Computed values

molybdenum tungsten selenide (MoW3Se8) (P-6m2, hexagonal); LDA (remark: without LO-TO splitting); highest Γ-point phonon frequency 336 cm⁻¹
As5P3 (P3m1, trigonal); rVV10; formation energy from the elements 0.06 eV per atom
TiCu2Al (P2/m); HSE06; calculated energy gap 0.00 eV
cesium rubidium bismuth sulfide (CsRbBi2S4) (C2, monoclinic), applied [100]–[010] shear of +1.2%; PET-OMat-S (machine-learned potential) (remark: without LO-TO splitting); highest Γ-point phonon frequency 298 cm⁻¹
V-Pd compound V2Pd3 (I4/mmm, tetragonal); HSE06; V/N 14.0 Å³ per atom
Ti2HfCN2 (Imm2, orthorhombic); r2SCAN; calculated energy gap 0.00 eV
indium bismuth telluride (InBiTe2) (R-3m, rhombohedral); PET-MAD-S 1.6 (machine-learned potential); lowest q = 0 optical phonon frequency ν_opt (minus sign if imaginary) 57.41 cm⁻¹
Ta2Li (P21/m), at 5 GPa; PBEsol; electronic density of states near the Fermi level (within about 0.2 eV) 0.921 states/eV per atom
InGaAlBN4 (I-4, tetragonal); HISS; V/N 10.2 Å³ per atom
Ta-Cu-Ni-Al compound Ta4CuNiAl4 (Amm2, orthorhombic); r2SCAN; electronic density of states near the Fermi level (within about 0.2 eV) 0.570 states/eV per atom
calcium magnesium antimonide (CaMg2Sb2) (P-3m1, trigonal); GLLB-SC; m_e* 0.32 m_e
W-Ru-Cu compound WRuCu2 (Ama2, orthorhombic); HSE03+SOC; calculated energy gap 0.00 eV
zirconium titanium silicide (ZrTiSi) (I4/mmm, tetragonal), (001) plane strained biaxially by -1.2%; r2SCAN; length of lattice vector a 3.733 Å; length of lattice vector c 14.85 Å; theoretical density 5.366 g/cm^3; mean NN distance 2.688 Å; shortest Zr nearest-neighbour distance 2.739 Å; distance from zirconium to the furthest atom in its first coordination sphere 2.834 Å
Sc2AsSe (P6_3/mmc, hexagonal); PET-OMat-S (machine-learned potential); lowest q = 0 optical phonon frequency ν_opt (minus sign if imaginary) 81.31 cm⁻¹
indium aluminum gallium nitride (In4AlGaN6) (Pm, monoclinic), ε_[100] = -1%, uniaxial; GFN1-xTB (tight binding); lowest q = 0 optical phonon frequency ν_opt (minus sign if imaginary) 61.65 cm⁻¹
MgHgSiGeP4 (I-4, tetragonal); PBEsol; formation energy from the elements -0.21 eV per atom
calcium magnesium phosphide (CaMg5P4) (P-3m1, trigonal); PET-MAD-S 1.6 (machine-learned potential); Voigt–Reuss–Hill shear modulus 38.83 GPa; VRH-averaged elastic modulus E 96.06 GPa; second-order elastic constant C11 124.9 GPa; second-order elastic constant C12 44.57 GPa; second-order elastic constant C13 28.34 GPa; second-order elastic constant C33 101.3 GPa
Ga4NP2As (Cm, monoclinic), biaxially strained by +2.4% in the (001) plane, cell otherwise fixed; SevenNet-0 (machine-learned potential) (remark: without LO-TO splitting); highest Γ-point phonon frequency 365 cm⁻¹
calcium indium vanadium fluoride (CaInVF6) (P312, trigonal); PBEsol; formation energy from the elements -2.88 eV per atom
Li2ZnGeTe2Se2 (P1); HSE06; calculated energy gap 2.21 eV
Mo3Ni (Pm-3n); HISS; V/N 14.0 Å³ per atom
Pd-Rh-In compound PdRhIn2 (Fm-3m, cubic); LDA (VWN); electronic density of states near the Fermi level (within about 0.2 eV) 0.544 states/eV per atom; mean Fermi velocity ⟨v_F⟩ 6.449 10⁵ m/s
α-Zn2V2O7 (C2/c), +3% biaxial strain in the (001) plane; r2SCAN; V/N 13.6 Å³ per atom [experiment: unstrained Zn2V2O7 (C2/m): volume 12.71 Å³/atom (diffraction)]
IrO2 (iridium oxide) (P4_2/mnm, tetragonal), ε_[100] = +2%, uniaxial; HISS+SOC; electronic density of states near the Fermi level (within about 0.2 eV) 0.166 states/eV per atom; strain energy per atom 1.782 meV atom⁻¹; uniaxial stress (tension positive) 2.841 GPa